Calculated properties

Calculations on K3TaNb2O9 [Cmm2] with HSE06 yield a total magnetic moment per atom of 0.00 μB per atom.
Calculations on Al3 Ir1 Nb2 [P63/mmc, no. 194] with r2SCAN yield a Fermi velocity (RMS average) of 3.18 10⁵ m/s, a Drude plasma frequency for E ∥ a of 2.59 eV, a plasma energy along the b direction of 2.59 eV and a plasma energy along the c direction of 3.56 eV.
Calculations on NiAs-type ScTe [P63/mmc] with r2SCAN+rVV10 yield a volume of 25.4 Å^3/atom.
Calculations on the (101) surface of P4 Si1 Sn1 Zn2 [I-4, no. 82] with r2SCAN (remark: may be polar) yield a surface energy per unit area of 1.06 J m-2.
With r2SCAN+rVV10, we obtain for Na2Bi2HfTi2O10 [P21/c] an electron effective mass m* of 1.54 m_e.
With r2SCAN, we obtain for NiAs-type PtSn [P63/mmc, no. 194] a volume of 20.3 Å^3/atom. Experimentally, it has a volume of 19.81 Å³/atom (diffraction).
With r2SCAN, we obtain for Mg7 Na6 Pt16 [Fm-3m, no. 225] a formation energy from the elements of -0.43 eV atom⁻¹.
Calculations on neutral V_Ga in Ga1 Te2 Tl1 [I4/mcm, no. 140] with r2SCAN+rVV10 yield a vacancy-induced change in total magnetic moment of 0.00 μ_B.
With r2SCAN, we obtain for VNi12CuZn2 [P4/mmm] a formation energy from the elements of -0.12 eV atom⁻¹.
With r2SCAN+U, we obtain for Al3MoO6 [R32] an energy of the lowest non-ferromagnetic order relative to the ferromagnetic state of -697 meV per magnetic atom.
Calculations on Ca1 N4 Na1 Ta2 [R-3m, no. 166] with PBEsol yield a theoretical electronic band gap of 0.00 eV.
Calculations on H_i in Be3 Mg1 N4 Si1 [P21/m, no. 11] with r2SCAN yield a Δμ_tot of the cell upon incorporation of a single H atom of 1 μ_B.
Calculations on SrCu2Ge2 [I4/mmm] with r2SCAN yield a compression modulus of 80 GPa.
Calculations on B1 O4 V1 [I41/amd, no. 141] with DD-r2SCANH yield a theoretical electronic band gap of 2.14 eV.
With HSE06, we obtain for Ga1 N6 Re3 [P6322, no. 182] a theoretical minimum direct band gap of 0.98 eV and a theoretical SOC-corrected band gap of 0.95 eV.
With r2SCAN, we obtain for O6 Pb1 Zr2 [Pc, no. 7] a total magnetic moment per atom of 0.00 μB per atom.